{"formula": "LaSc3As4", "sg": "No. 221", "xc": "LDA", "cell volume per atom [Å³/atom]": 22}
{"formula": "α-chromium metal", "case": "P = 2 GPa", "xc": "PET-OMAD-S (machine-learned potential)", "cell volume per atom [Å³/atom]": 11, "lab value": "Cr (Im-3m) at ambient pressure: volume 11.99 Å³/atom (diffraction)"}
{"formula": "γ-TiAl", "sg": "P4/mmm", "case": "at 10 GPa", "xc": "MACE-MPA-0 (machine-learned potential)", "cell volume per atom [Å³/atom]": 15}
{"formula": "Cu3AgI4", "sg": "No. 215", "xc": "GFN1-xTB (tight binding)", "cell volume per atom [Å³/atom]": 31}
{"formula": "NaCl-type barium sulphide", "case": "(001) biaxial strain, ε = +1%", "xc": "PBE+D3(BJ)", "cell volume per atom [Å³/atom]": 33, "lab value": "unstrained BaS (Fm-3m): volume 32.58 Å³/atom (diffraction)"}
{"formula": "rock-salt calcium selenide", "xc": "PET-OMAD-S (machine-learned potential)", "cell volume per atom [Å³/atom]": 25}
{"formula": "NiAs-type SnCu", "case": "P = 4 GPa", "xc": "PBEsol", "cell volume per atom [Å³/atom]": 18, "lab value": "SnCu (P63/mmc) at ambient pressure: volume 19.33 Å³/atom (diffraction)"}
{"formula": "CdZn2S3", "sg": "P3m1", "xc": "PBEsol", "cell volume per atom [Å³/atom]": 21}
{"formula": "fluorite-type AuGa2", "xc": "revTPSS", "cell volume per atom [Å³/atom]": 19, "lab value": "volume 18.57 Å³/atom (diffraction)"}
{"formula": "Lu2InN3", "sg": "P-3m1", "xc": "PBEsol", "cell volume per atom [Å³/atom]": 13}
{"formula": "alpha-tin", "case": "(001) biaxial strain, ε = -2%", "xc": "PBEsol", "cell volume per atom [Å³/atom]": 34, "lab value": "unstrained Sn (Fd-3m): volume 34.19 Å³/atom (diffraction)"}
{"formula": "Li6BiSb", "sg": "No. 123", "case": "superlattice, 1/1 stacking", "xc": "MACE-MPA-0 (machine-learned potential)", "cell volume per atom [Å³/atom]": 18}
{"formula": "B3 aluminum arsenide", "xc": "r²SCAN", "cell volume per atom [Å³/atom]": 23, "lab value": "volume 22.67 Å³/atom (diffraction)"}
{"formula": "rock-salt scandium antimonide", "sg": "No. 225", "case": "P = 3 GPa", "xc": "LDA", "cell volume per atom [Å³/atom]": 23, "lab value": "ScSb (Fm-3m) at ambient pressure: volume 25.05 Å³/atom (diffraction)"}
{"formula": "Li4Zn4P3N", "sg": "No. 215", "xc": "PET-OMAD-S (machine-learned potential)", "cell volume per atom [Å³/atom]": 14}
{"formula": "lithium iodide", "sg": "No. 225", "xc": "r²SCAN", "cell volume per atom [Å³/atom]": 27, "lab value": "volume 27.00 Å³/atom (diffraction)"}
{"formula": "cadmium selenide", "sg": "No. 194", "xc": "r²SCAN", "cell volume per atom [Å³/atom]": 23, "lab value": "CdSe (P63mc): volume 28.05 Å³/atom (diffraction)"}
{"formula": "NaAlSi", "sg": "No. 129", "case": "P = 2 GPa", "xc": "r2SCAN+rVV10", "cell volume per atom [Å³/atom]": 20, "lab value": "NaAlSi (P4/nmm) at ambient pressure: volume 21.03 Å³/atom (diffraction)"}
{"formula": "InAlO3", "sg": "R3m", "case": "+2.4% biaxial strain in the (0001) plane", "xc": "PW91", "cell volume per atom [Å³/atom]": 12}
{"formula": "indium(I) chloride", "sg": "No. 63", "xc": "PET-OMAD-S (machine-learned potential)", "cell volume per atom [Å³/atom]": 28, "lab value": "InCl (P213): volume 29.56 Å³/atom (diffraction)"}
{"formula": "ordered Na0.25Li0.75", "sg": "No. 225", "xc": "PET-OMAD-S (machine-learned potential)", "cell volume per atom [Å³/atom]": 24}
{"formula": "γ-vanadium dihydride", "sg": "No. 225", "xc": "PBE", "cell volume per atom [Å³/atom]": 6, "lab value": "volume 6.49 Å³/atom (diffraction)"}
{"formula": "B2 RhY", "sg": "No. 221", "xc": "LDA", "cell volume per atom [Å³/atom]": 19, "lab value": "volume 19.77 Å³/atom (diffraction)"}
{"formula": "L12 PtCu3", "case": "+2.4% uniaxial deformation along [001]", "xc": "RPBE", "cell volume per atom [Å³/atom]": 13}